Relaxed structures from a DFT study of interstitial Pd in LiTaO3 (R3c)

They can include metastable forms and reference structures, such as a clean host or a free molecule. Learned potentials proposed many of the starting structures, and made any amorphous part.

A periodic cell (Li16O48PdTa16, charge +3, net moment 1 μB), relaxed in HSE06 with forces of up to 0.24 eV/Å left:
81
Lattice="5.1374 -8.8982 0 -5.1374 -8.8982 0 -5.1374 -2.9661 -9.201" pbc="T T T"
Li -5.162 -11.907 -9.132
Li -0.014 -11.909 -8.722
Ta -5.171 -14.897 -8.514
Ta -7.751 -10.441 -8.489
Ta -2.571 -10.449 -8.482
Ta -5.173 -5.963 -8.378
O -6.813 -15.109 -7.554
O -4.54 -13.37 -7.553
O -6.719 -11.747 -7.563
O -7.118 -8.898 -7.567
O -4.223 -19.577 -7.48
O -4.175 -16.208 -7.538
O -1.686 -15.085 -7.544
O -1.557 -11.733 -7.49
O -4.205 -10.68 -7.545
O -1.952 -8.902 -7.548
O -4.176 -7.3 -7.532
O -4.508 -4.463 -7.471
Li -5.174 -9.001 -7.093
Li -0.032 -8.978 -6.968
Li -2.607 -13.374 -6.909
Li -2.555 -4.492 -6.907
Ta -2.66 -16.368 -6.236
Ta -5.154 -11.958 -6.221
Ta -2.556 -7.477 -6.222
Ta -0.009 -11.91 -6.091
O -6.179 -13.24 -5.254
O -5.813 -10.393 -5.294
O -6.105 -7.646 -5.276
O -3.599 -17.69 -5.225
O -3.219 -14.85 -5.248
O -1.011 -13.25 -5.202
O -3.532 -12.159 -5.242
O -0.683 -10.392 -5.181
O -3.575 -8.797 -5.248
O -0.941 -7.684 -5.23
O -3.206 -5.96 -5.229
O -3.521 -3.222 -5.157
Li -2.628 -10.479 -4.644
Li -5.15 -5.974 -4.578
Li -0.005 -5.954 -4.62
Li -2.567 -1.566 -4.606
Ta -5.214 -8.913 -4.123
Ta -2.57 -13.413 -3.917
Ta -0.016 -8.951 -3.94
Ta -2.576 -4.572 -3.918
O -4.222 -13.679 -2.966
O -1.605 -18.088 -2.923
O -1.581 -14.71 -2.925
O 0.936 -13.66 -2.93
O -2.002 -11.857 -2.94
O -4.244 -10.276 -2.915
O 0.99 -10.265 -2.936
O -1.672 -9.134 -2.926
O -4.579 -7.504 -2.921
O 0.632 -7.448 -2.921
O -1.564 -5.836 -2.934
O -1.869 -2.99 -2.928
Li -2.552 -16.363 -2.335
Li -0.023 -11.974 -2.338
Li -2.638 -7.424 -2.335
Pd -0.024 -2.989 -2.049
Ta -2.51 -10.365 -1.655
Ta -0.024 -14.884 -1.604
Ta 2.465 -10.394 -1.611
Li -5.174 -8.904 -1.581
Ta 0.008 -6.099 -1.623
O -0.655 -13.358 -0.65
O -3.661 -11.762 -0.724
O -0.652 -4.384 -0.733
O -0.982 -16.275 -0.639
O 1.54 -11.741 -0.643
O -0.978 -10.639 -0.622
O -3.33 -8.935 -0.642
O 1.898 -8.898 -0.637
O -1.035 -7.301 -0.623
O -3.529 -6.23 -0.643
O 1.615 -6.209 -0.62
O -0.947 -1.619 -0.578
Li -2.607 -4.524 -0.071
Li 2.543 -4.524 -0.056

A periodic cell (Li16O48PdTa16, charge +2, net moment 2 μB), relaxed in HSE06 with forces of up to 0.10 eV/Å left:
81
Lattice="5.1374 -8.8982 0 -5.1374 -8.8982 0 -5.1374 -2.9661 -9.201" pbc="T T T"
Li -5.151 -11.913 -9.161
Li -0.027 -11.927 -8.731
Ta -5.158 -14.892 -8.521
Ta -7.754 -10.452 -8.494
Ta -2.58 -10.447 -8.496
Ta -5.16 -5.982 -8.427
O -6.795 -15.1 -7.55
O -1.675 -15.089 -7.551
O -6.729 -11.755 -7.553
O -7.124 -8.915 -7.557
O -1.947 -8.9 -7.564
O -4.235 -19.577 -7.494
O -4.165 -16.205 -7.542
O -4.53 -13.367 -7.546
O -1.573 -11.737 -7.499
O -4.212 -10.676 -7.549
O -4.163 -7.295 -7.527
O -4.543 -4.463 -7.483
Li -5.17 -8.982 -7.096
Li -2.595 -13.393 -6.913
Li -0.025 -8.973 -6.939
Li -2.591 -4.495 -6.913
Ta -2.642 -16.37 -6.23
Ta -5.156 -11.962 -6.221
Ta -2.552 -7.467 -6.232
Ta -0.028 -11.908 -6.106
O -3.22 -14.844 -5.251
O -5.815 -10.397 -5.287
O -3.574 -8.792 -5.281
O -6.093 -7.641 -5.286
O -3.593 -17.681 -5.226
O -6.176 -13.238 -5.241
O -1.025 -13.247 -5.201
O -3.54 -12.147 -5.23
O -0.682 -10.387 -5.188
O -0.942 -7.677 -5.231
O -3.219 -5.96 -5.247
O -3.532 -3.239 -5.202
Li -2.624 -10.452 -4.602
Li -5.153 -5.976 -4.592
Li -0.005 -5.967 -4.597
Li -2.589 -1.575 -4.604
Ta -5.185 -8.924 -4.118
Ta -2.578 -13.419 -3.914
Ta -0.027 -8.934 -3.908
Ta -2.596 -4.565 -3.919
O -4.234 -13.691 -2.973
O -4.138 -10.158 -2.962
O -2.025 -2.974 -2.974
O -1.587 -18.088 -2.925
O -1.602 -14.711 -2.915
O 0.903 -13.663 -2.948
O -2.001 -11.866 -2.929
O 0.983 -10.246 -2.924
O -1.644 -9.137 -2.901
O -4.585 -7.474 -2.93
O 0.623 -7.433 -2.921
O -1.584 -5.825 -2.918
Li -0.021 -11.953 -2.337
Li -2.631 -7.454 -2.332
Li 2.562 -7.472 -2.334
Pd -0.019 -3.012 -2.15
Ta -0.022 -14.885 -1.61
Ta -2.534 -10.41 -1.614
Ta 2.488 -10.409 -1.621
Li -5.152 -8.903 -1.59
Ta -0.024 -6.067 -1.584
O -0.978 -16.276 -0.642
O -0.648 -13.353 -0.65
O -3.569 -11.74 -0.613
O 1.561 -11.742 -0.632
O -0.941 -10.629 -0.631
O -3.331 -8.929 -0.639
O 1.909 -8.899 -0.645
O -1.04 -7.333 -0.625
O -3.531 -6.224 -0.641
O 1.614 -6.211 -0.624
O -0.66 -4.481 -0.62
O -0.919 -1.644 -0.631
Li -2.597 -4.531 -0.027
Li 2.556 -4.52 -0.033

A periodic cell (Li16O48PdTa16, charge +1, net moment 1 μB), relaxed in HSE06 with forces of up to 0.14 eV/Å left:
81
Lattice="5.1374 -8.8982 0 -5.1374 -8.8982 0 -5.1374 -2.9661 -9.201" pbc="T T T"
Li -7.742 -7.505 -9.199
Li -0.035 -11.91 -8.711
Ta -5.147 -14.886 -8.532
Ta -7.748 -10.462 -8.505
Ta -2.593 -10.461 -8.514
Ta -5.173 -5.946 -8.482
O -4.161 -16.211 -7.555
O -7.117 -8.929 -7.555
O -1.955 -8.896 -7.571
O -4.146 -7.256 -7.55
O -4.233 -19.575 -7.499
O -6.778 -15.089 -7.548
O -1.664 -15.112 -7.545
O -4.521 -13.365 -7.548
O -6.731 -11.764 -7.548
O -1.585 -11.711 -7.472
O -4.219 -10.67 -7.544
O -4.531 -4.463 -7.47
Li -5.151 -8.941 -7.126
Li -2.577 -13.413 -6.929
Li -0.033 -8.979 -6.91
Li -2.603 -4.499 -6.92
Ta -2.546 -7.469 -6.253
Ta -2.635 -16.379 -6.238
Ta -5.155 -11.957 -6.223
Ta -0.026 -11.919 -6.11
O -3.213 -14.846 -5.281
O -5.821 -10.407 -5.272
O -3.584 -8.79 -5.303
O -6.093 -7.646 -5.282
O -3.593 -17.682 -5.222
O -1.015 -13.264 -5.211
O -6.164 -13.244 -5.24
O -3.54 -12.15 -5.226
O -0.674 -10.402 -5.181
O -0.95 -7.686 -5.24
O -3.22 -5.957 -5.246
O -3.522 -3.241 -5.217
Li -2.604 -10.444 -4.607
Li -5.154 -5.986 -4.602
Li 0.012 -5.996 -4.586
Li -2.611 -1.578 -4.58
Ta -5.169 -8.929 -4.114
Ta -2.58 -13.435 -3.917
Ta -0.015 -8.953 -3.877
Ta -2.595 -4.567 -3.934
O -4.159 -13.847 -2.986
O -4.118 -10.116 -2.971
O -2.12 -2.932 -3.005
O -1.568 -18.074 -2.896
O -1.571 -14.728 -2.93
O 0.909 -13.656 -2.947
O -2 -11.882 -2.928
O 0.983 -10.223 -2.886
O -1.657 -9.154 -2.907
O -4.568 -7.468 -2.934
O 0.595 -7.463 -2.889
O -1.589 -5.82 -2.918
Li 0.009 -11.926 -2.331
Li -2.609 -7.464 -2.329
Li 2.533 -7.479 -2.324
Pd -0.105 -3.012 -2.3
Ta -0.02 -14.882 -1.618
Ta -2.559 -10.434 -1.622
Ta 2.583 -10.425 -1.589
Li -5.145 -8.909 -1.575
Ta -0.035 -6.02 -1.574
O -0.646 -13.353 -0.651
O 1.902 -8.88 -0.658
O -0.976 -16.264 -0.635
O -3.597 -11.732 -0.629
O 1.58 -11.74 -0.624
O -0.95 -10.641 -0.637
O -3.33 -8.935 -0.635
O -1.046 -7.336 -0.632
O -3.529 -6.225 -0.639
O 1.599 -6.195 -0.604
O -0.696 -4.487 -0.595
O -0.987 -1.515 -0.429
Li -0.01 -8.949 -0.022
Li 2.536 -4.508 -0.013

A periodic cell (Li16O48PdTa16), relaxed in HSE06 with forces of up to 0.11 eV/Å left:
81
Lattice="5.1374 -8.8982 0 -5.1374 -8.8982 0 -5.1374 -2.9661 -9.201" pbc="T T T"
Li -2.635 -16.381 -9.123
Li -0.044 -11.913 -8.718
Ta -5.159 -14.877 -8.535
Ta -7.715 -10.454 -8.523
Ta -2.59 -10.422 -8.515
Ta -5.176 -5.962 -8.494
O -4.507 -13.354 -7.561
O -1.95 -8.883 -7.57
O -4.22 -19.569 -7.494
O -4.154 -16.189 -7.539
O -6.773 -15.09 -7.539
O -1.665 -15.082 -7.502
O -6.72 -11.757 -7.544
O -1.579 -11.705 -7.488
O -4.21 -10.653 -7.524
O -7.135 -8.934 -7.515
O -4.136 -7.245 -7.508
O -4.546 -4.451 -7.492
Li -5.159 -8.918 -7.208
Li -2.567 -13.387 -6.947
Li -0.029 -8.956 -6.872
Li -2.617 -4.489 -6.87
Ta -2.624 -16.372 -6.212
Ta -5.14 -11.959 -6.243
Ta -2.56 -7.442 -6.224
Ta 0.011 -11.896 -6.128
O -6.157 -13.303 -5.328
O -3.51 -12.153 -5.253
O -5.819 -10.417 -5.264
O -3.568 -8.79 -5.267
O -6.086 -7.652 -5.256
O -0.936 -7.695 -5.257
O -3.495 -3.286 -5.251
O -3.586 -17.673 -5.198
O -3.219 -14.841 -5.243
O -0.985 -13.259 -5.209
O -0.645 -10.402 -5.175
O -3.188 -5.949 -5.22
Li -2.617 -1.57 -4.654
Li -2.571 -10.43 -4.59
Li -5.09 -5.975 -4.597
Li 0.027 -6.049 -4.617
Ta -5.159 -8.953 -4.09
Ta -2.522 -13.412 -3.945
Ta -2.485 -4.541 -3.887
Ta -0.041 -8.919 -3.836
O -2.287 -2.803 -3.054
O -1.57 -18.045 -2.879
O -1.54 -14.71 -2.943
O -4.084 -13.804 -2.911
O 0.973 -13.662 -2.917
O -1.98 -11.867 -2.937
O -4.141 -10.146 -2.926
O -1.685 -9.159 -2.908
O -4.557 -7.481 -2.914
O 0.595 -7.423 -2.901
O -1.634 -5.98 -2.93
O 0.909 -10.174 -2.808
Pd -0.329 -3.363 -2.813
Li 0.027 -11.913 -2.322
Li -2.618 -7.525 -2.314
Li 2.512 -7.43 -2.311
Ta 0.011 -14.873 -1.628
Ta -2.621 -10.473 -1.606
Ta 2.563 -10.398 -1.582
Li -5.153 -8.932 -1.571
Ta -0.085 -5.903 -1.597
O -0.64 -13.35 -0.652
O -0.976 -16.25 -0.639
O -3.589 -11.754 -0.587
O 1.582 -11.731 -0.609
O -0.973 -10.648 -0.629
O -3.332 -8.931 -0.631
O 1.902 -8.872 -0.636
O -1.051 -7.311 -0.622
O -3.53 -6.209 -0.608
O 1.57 -6.202 -0.602
O -0.944 -1.601 -0.527
O -0.72 -4.561 -0.398
Li -0.019 -8.931 -0.12
Li 2.533 -4.517 -0.003

A periodic cell (Li16O48PdTa16, charge +4), relaxed in DD-RSH-CAM with forces of up to 0.17 eV/Å left:
81
Lattice="5.1374 -8.8982 0 -5.1374 -8.8982 0 -5.1374 -2.9661 -9.201" pbc="T T T"
Li -5.153 -11.912 -9.108
Li 0.041 -11.881 -8.719
Ta -5.183 -14.9 -8.511
Ta -2.558 -10.463 -8.488
Ta -7.744 -10.424 -8.481
Ta -5.159 -5.983 -8.325
O -6.815 -15.142 -7.55
O -4.566 -13.373 -7.555
O -6.704 -11.719 -7.568
O -4.186 -10.71 -7.561
O -4.203 -19.585 -7.465
O -4.168 -16.179 -7.518
O -1.676 -15.068 -7.519
O -1.523 -11.732 -7.502
O -7.143 -8.884 -7.549
O -1.967 -8.919 -7.537
O -4.189 -7.319 -7.5
O -4.521 -4.466 -7.468
Li -5.191 -9.048 -7.094
Li -5.163 -17.869 -7.023
Li -7.666 -13.391 -6.93
Li -2.622 -13.342 -6.925
Ta -2.671 -16.343 -6.218
Ta -5.152 -11.963 -6.229
Ta -2.566 -7.497 -6.22
Ta -0.001 -11.898 -6.091
O -6.195 -13.224 -5.267
O -3.537 -12.17 -5.254
O -5.791 -10.387 -5.31
O -6.122 -7.659 -5.252
O -3.609 -17.662 -5.215
O -3.228 -14.844 -5.195
O -1.029 -13.207 -5.169
O -0.661 -10.383 -5.177
O -3.574 -8.794 -5.218
O -0.953 -7.695 -5.224
O -3.185 -5.972 -5.22
O -3.532 -3.231 -5.137
Li -5.179 -14.844 -4.679
Li -7.696 -10.452 -4.691
Li -2.627 -10.489 -4.685
Li -0.016 -14.866 -4.57
Ta -5.227 -8.922 -4.12
Ta -0.029 -8.925 -3.97
Ta -2.569 -13.383 -3.913
Ta -2.57 -4.588 -3.927
O -1.614 -18.115 -2.938
O -1.606 -14.669 -2.902
O 0.949 -13.69 -2.933
O -4.277 -13.485 -2.881
O -2.015 -11.833 -2.943
O -4.275 -10.312 -2.871
O 0.978 -10.261 -2.948
O -1.66 -9.132 -2.912
O -4.608 -7.522 -2.906
O 0.63 -7.414 -2.938
O -1.538 -5.823 -2.94
O -1.829 -3.024 -2.89
Li -2.53 -16.366 -2.353
Li -0.05 -12.007 -2.347
Li -2.653 -7.406 -2.348
Pd -0.02 -3.007 -1.974
Ta 2.411 -10.413 -1.673
Ta -2.507 -10.338 -1.657
Ta -0.02 -14.892 -1.6
Li -5.184 -8.898 -1.59
Ta 0.017 -6.117 -1.632
O -3.681 -11.768 -0.716
O -0.631 -4.373 -0.719
O -0.868 -1.761 -0.734
O -0.976 -16.272 -0.639
O -0.632 -13.367 -0.643
O 1.523 -11.73 -0.647
O -1.009 -10.661 -0.609
O -3.316 -8.928 -0.637
O 1.97 -8.942 -0.629
O -1.031 -7.259 -0.611
O -3.535 -6.239 -0.638
O 1.616 -6.24 -0.632
Li -2.572 -13.449 -0.092
Li -2.632 -4.514 -0.09

A periodic cell (Li16O48PdTa16, charge +3, net moment 1 μB), relaxed in DD-RSH-CAM with forces of up to 0.21 eV/Å left:
81
Lattice="5.1374 -8.8982 0 -5.1374 -8.8982 0 -5.1374 -2.9661 -9.201" pbc="T T T"
Li -5.165 -11.906 -9.138
Li -0.015 -11.909 -8.725
Ta -5.173 -14.898 -8.51
Ta -7.753 -10.442 -8.491
Ta -2.57 -10.45 -8.482
Ta -5.172 -5.962 -8.387
O -4.559 -13.37 -7.551
O -6.71 -11.73 -7.561
O -7.136 -8.9 -7.562
O -4.215 -19.591 -7.482
O -4.167 -16.191 -7.532
O -6.804 -15.126 -7.548
O -1.672 -15.1 -7.539
O -1.546 -11.718 -7.49
O -4.197 -10.693 -7.543
O -1.972 -8.906 -7.542
O -4.171 -7.284 -7.528
O -4.525 -4.462 -7.473
Li -5.175 -9.004 -7.103
Li -0.034 -8.978 -6.985
Li -7.69 -13.39 -6.918
Li -2.607 -13.373 -6.919
Ta -2.664 -16.367 -6.234
Ta -5.153 -11.959 -6.222
Ta -2.554 -7.477 -6.218
Ta -0.006 -11.91 -6.094
O -6.187 -13.224 -5.252
O -5.796 -10.394 -5.288
O -6.118 -7.666 -5.268
O -3.611 -17.672 -5.222
O -3.202 -14.85 -5.245
O -1.019 -13.23 -5.199
O -3.538 -12.173 -5.243
O -0.66 -10.392 -5.178
O -3.584 -8.781 -5.239
O -0.953 -7.703 -5.226
O -3.186 -5.96 -5.226
O -3.529 -3.236 -5.152
Li -2.624 -10.48 -4.663
Li -5.142 -14.851 -4.632
Li -5.151 -5.971 -4.587
Li -2.568 -1.568 -4.62
Ta -5.216 -8.914 -4.115
Ta -2.573 -13.414 -3.913
Ta -0.015 -8.949 -3.94
Ta -2.572 -4.572 -3.916
O -4.208 -13.696 -2.964
O -1.6 -18.099 -2.916
O -1.569 -14.693 -2.923
O 0.948 -13.675 -2.926
O -2.018 -11.854 -2.943
O -4.244 -10.261 -2.906
O 1.001 -10.251 -2.936
O -1.664 -9.154 -2.924
O -4.593 -7.509 -2.911
O 0.614 -7.449 -2.916
O -1.554 -5.823 -2.935
O -1.886 -2.995 -2.922
Li -2.55 -16.36 -2.345
Li -0.023 -11.976 -2.346
Li -2.636 -7.423 -2.346
Pd -0.024 -2.988 -2.049
Ta -2.515 -10.364 -1.652
Ta -0.022 -14.888 -1.601
Ta 2.464 -10.39 -1.606
Li -5.178 -8.901 -1.584
Ta 0.011 -6.098 -1.625
O -3.668 -11.748 -0.728
O -0.634 -4.384 -0.737
O -0.99 -16.26 -0.638
O -0.635 -13.361 -0.645
O 1.528 -11.724 -0.64
O -0.994 -10.66 -0.616
O -3.314 -8.933 -0.646
O 1.915 -8.899 -0.63
O -1.044 -7.278 -0.617
O -3.537 -6.243 -0.64
O 1.606 -6.224 -0.617
O -0.956 -1.632 -0.583
Li -2.609 -4.522 -0.084
Li 2.545 -4.529 -0.066

A periodic cell (Li16O48PdTa16, charge +2, net moment 2 μB), relaxed in DD-RSH-CAM with forces of up to 0.21 eV/Å left:
81
Lattice="5.1374 -8.8982 0 -5.1374 -8.8982 0 -5.1374 -2.9661 -9.201" pbc="T T T"
Li -5.153 -11.912 -9.167
Li -0.03 -11.931 -8.736
Ta -5.158 -14.894 -8.52
Ta -7.755 -10.45 -8.495
Ta -2.58 -10.445 -8.497
Ta -5.159 -5.983 -8.43
O -6.723 -11.738 -7.551
O -7.14 -8.918 -7.554
O -1.965 -8.902 -7.559
O -4.228 -19.592 -7.495
O -4.156 -16.187 -7.537
O -6.784 -15.115 -7.546
O -1.662 -15.103 -7.547
O -4.548 -13.369 -7.541
O -1.566 -11.723 -7.501
O -4.202 -10.689 -7.547
O -4.156 -7.279 -7.525
O -4.56 -4.465 -7.485
Li -5.17 -8.983 -7.105
Li -2.595 -13.393 -6.922
Li -0.025 -8.973 -6.949
Li -2.59 -4.494 -6.921
Ta -2.64 -16.371 -6.229
Ta -5.157 -11.96 -6.223
Ta -2.552 -7.466 -6.23
Ta -0.029 -11.908 -6.106
O -5.795 -10.4 -5.279
O -3.581 -8.775 -5.274
O -6.103 -7.659 -5.278
O -3.6 -17.664 -5.223
O -3.202 -14.847 -5.247
O -6.183 -13.22 -5.238
O -1.032 -13.229 -5.198
O -3.552 -12.161 -5.228
O -0.664 -10.39 -5.184
O -0.953 -7.692 -5.227
O -3.201 -5.961 -5.243
O -3.543 -3.252 -5.199
Li -2.625 -10.453 -4.608
Li -5.154 -5.976 -4.6
Li -0.004 -5.965 -4.604
Li -2.589 -1.577 -4.61
Ta -5.183 -8.926 -4.113
Ta -2.577 -13.419 -3.914
Ta -0.027 -8.936 -3.91
Ta -2.597 -4.562 -3.919
O -4.223 -13.7 -2.97
O -4.137 -10.145 -2.952
O -2.038 -2.978 -2.968
O -1.574 -18.1 -2.916
O -1.595 -14.694 -2.911
O 0.913 -13.678 -2.945
O -2.021 -11.868 -2.926
O 0.991 -10.229 -2.922
O -1.633 -9.152 -2.897
O -4.601 -7.479 -2.922
O 0.605 -7.436 -2.918
O -1.577 -5.806 -2.916
Li -0.022 -11.955 -2.344
Li -2.629 -7.453 -2.341
Li 2.562 -7.469 -2.342
Pd -0.019 -3.014 -2.162
Ta -0.021 -14.885 -1.611
Ta -2.533 -10.409 -1.614
Ta 2.485 -10.407 -1.62
Li -5.152 -8.902 -1.594
Ta -0.024 -6.067 -1.586
O -0.984 -16.261 -0.64
O -0.631 -13.358 -0.644
O -3.584 -11.725 -0.624
O 1.553 -11.725 -0.627
O -0.953 -10.644 -0.625
O -3.316 -8.93 -0.638
O 1.925 -8.9 -0.64
O -1.046 -7.315 -0.621
O -3.541 -6.236 -0.638
O 1.603 -6.224 -0.62
O -0.639 -4.476 -0.63
O -0.926 -1.666 -0.643
Li -2.592 -4.53 -0.037
Li 2.554 -4.517 -0.043

A periodic cell (Li16O48PdTa16, charge +1, net moment 1 μB), relaxed in DD-RSH-CAM with forces of up to 0.19 eV/Å left:
81
Lattice="5.1374 -8.8982 0 -5.1374 -8.8982 0 -5.1374 -2.9661 -9.201" pbc="T T T"
Li -0.047 -11.925 -8.72
Ta -5.149 -14.887 -8.526
Ta -7.754 -10.462 -8.504
Ta -2.59 -10.455 -8.506
Ta -5.168 -5.955 -8.491
O -7.135 -8.93 -7.553
O -1.974 -8.898 -7.562
O -4.233 -19.591 -7.504
O -4.153 -16.192 -7.548
O -6.775 -15.104 -7.543
O -1.654 -15.129 -7.547
O -4.543 -13.363 -7.541
O -6.724 -11.745 -7.543
O -1.578 -11.707 -7.479
O -4.211 -10.682 -7.536
O -4.14 -7.248 -7.549
O -4.553 -4.461 -7.479
Li -5.154 -8.943 -7.134
Li -2.58 -13.419 -6.939
Li -0.034 -8.978 -6.922
Li -2.608 -4.495 -6.93
Ta -2.635 -16.379 -6.237
Ta -5.154 -11.958 -6.219
Ta -2.546 -7.46 -6.244
Ta -0.028 -11.918 -6.113
O -3.192 -14.846 -5.281
O -5.798 -10.405 -5.261
O -3.594 -8.766 -5.294
O -6.104 -7.659 -5.275
O -3.601 -17.668 -5.22
O -6.177 -13.224 -5.233
O -1.023 -13.245 -5.208
O -3.55 -12.164 -5.22
O -0.66 -10.401 -5.183
O -0.96 -7.7 -5.234
O -3.203 -5.954 -5.243
O -3.534 -3.255 -5.217
Li -2.605 -10.441 -4.613
Li -5.155 -5.981 -4.611
Li 0.014 -5.993 -4.592
Li -2.609 -1.587 -4.585
Ta -5.17 -8.924 -4.106
Ta -2.579 -13.438 -3.916
Ta -0.019 -8.95 -3.879
Ta -2.598 -4.561 -3.927
O -4.143 -13.879 -2.985
O -4.099 -10.083 -2.964
O -2.147 -2.939 -2.998
O -1.557 -18.089 -2.887
O -1.556 -14.71 -2.928
O 0.914 -13.673 -2.943
O -2.024 -11.881 -2.925
O 0.988 -10.211 -2.89
O -1.641 -9.169 -2.903
O -4.587 -7.464 -2.92
O 0.578 -7.468 -2.888
O -1.578 -5.799 -2.911
Pd -0.071 -3.021 -2.36
Li 0.008 -11.928 -2.337
Li -2.607 -7.464 -2.339
Li 2.534 -7.475 -2.334
Ta -0.017 -14.885 -1.612
Ta -2.558 -10.432 -1.614
Ta 2.568 -10.418 -1.588
Li -5.144 -8.905 -1.58
Ta -0.031 -6.028 -1.572
O 1.909 -8.88 -0.652
O -0.988 -16.253 -0.636
O -0.628 -13.354 -0.645
O -3.591 -11.711 -0.62
O 1.563 -11.72 -0.616
O -0.954 -10.654 -0.631
O -3.315 -8.931 -0.637
O -1.056 -7.323 -0.626
O -3.535 -6.235 -0.635
O 1.595 -6.212 -0.597
O -0.663 -4.49 -0.602
O -0.99 -1.553 -0.464
Li -0.014 -8.947 -0.027
Li -2.594 -4.537 -0.012
Li 2.537 -4.511 -0.02

A periodic cell (Li16O48PdTa16), relaxed in DD-RSH-CAM with forces of up to 0.18 eV/Å left:
81
Lattice="5.1374 -8.8982 0 -5.1374 -8.8982 0 -5.1374 -2.9661 -9.201" pbc="T T T"
Li -2.628 -16.38 -9.134
Li -0.045 -11.917 -8.719
Ta -5.161 -14.877 -8.531
Ta -7.721 -10.452 -8.521
Ta -2.587 -10.423 -8.516
Ta -5.173 -5.963 -8.498
O -4.525 -13.354 -7.556
O -1.971 -8.888 -7.565
O -4.216 -19.585 -7.495
O -4.143 -16.172 -7.536
O -6.766 -15.108 -7.534
O -1.653 -15.099 -7.502
O -6.713 -11.736 -7.541
O -1.569 -11.695 -7.49
O -4.202 -10.667 -7.522
O -7.146 -8.93 -7.519
O -4.131 -7.235 -7.508
O -4.566 -4.451 -7.49
Li -5.158 -8.921 -7.22
Li -2.566 -13.391 -6.959
Li -0.031 -8.955 -6.882
Li -2.618 -4.485 -6.877
Ta -2.621 -16.375 -6.211
Ta -5.143 -11.959 -6.241
Ta -2.559 -7.441 -6.224
Ta 0.009 -11.899 -6.127
O -6.172 -13.284 -5.328
O -3.521 -12.169 -5.251
O -5.8 -10.417 -5.254
O -3.577 -8.771 -5.261
O -0.946 -7.708 -5.253
O -3.594 -17.658 -5.199
O -3.2 -14.845 -5.243
O -0.999 -13.237 -5.206
O -0.63 -10.401 -5.174
O -6.096 -7.665 -5.248
O -3.175 -5.95 -5.22
O -3.507 -3.297 -5.245
Li -2.617 -1.576 -4.654
Li -2.57 -10.428 -4.596
Li 0.029 -6.05 -4.632
Li -5.095 -5.967 -4.606
Ta -5.158 -8.953 -4.085
Ta -2.529 -13.415 -3.941
Ta -2.485 -4.536 -3.884
Ta -0.04 -8.92 -3.84
O -2.312 -2.813 -3.037
O -1.558 -18.066 -2.872
O -1.532 -14.692 -2.938
O -4.077 -13.832 -2.919
O 0.975 -13.679 -2.918
O -2.007 -11.868 -2.934
O -4.123 -10.115 -2.918
O -1.667 -9.174 -2.903
O -4.577 -7.479 -2.905
O 0.579 -7.429 -2.898
O -1.627 -5.955 -2.919
O 0.922 -10.161 -2.814
Pd -0.322 -3.359 -2.833
Li 0.027 -11.91 -2.33
Li -2.613 -7.524 -2.333
Li 2.512 -7.432 -2.321
Ta 0.012 -14.873 -1.627
Ta -2.622 -10.473 -1.601
Ta 2.562 -10.398 -1.58
Li -5.151 -8.93 -1.576
Ta -0.078 -5.911 -1.597
O -0.984 -16.238 -0.64
O -0.62 -13.35 -0.646
O -3.589 -11.737 -0.578
O 1.571 -11.713 -0.602
O -0.979 -10.66 -0.627
O -3.315 -8.929 -0.629
O 1.916 -8.874 -0.631
O -1.057 -7.299 -0.618
O -3.537 -6.221 -0.606
O 1.566 -6.217 -0.6
O -0.953 -1.617 -0.529
O -0.697 -4.555 -0.409
Li -0.02 -8.93 -0.13
Li 2.534 -4.519 -0.009
